DFT results

crystal; symmetry; system; functional; result; expt.
BPt2Rh4Sc2; I4/mmm; substitutional carbon impurity at the boron site (CB), substituted fraction x = 1/4; r²SCAN+rVV10; substitution energy 1.3 eV; -
LuVO4 (lutetium orthovanadate); P2/c; -; HISS; calculated band gap 4.0 eV; LuVO4 (I41/amd): band gap 3.87 eV (luminescence excitation spectra)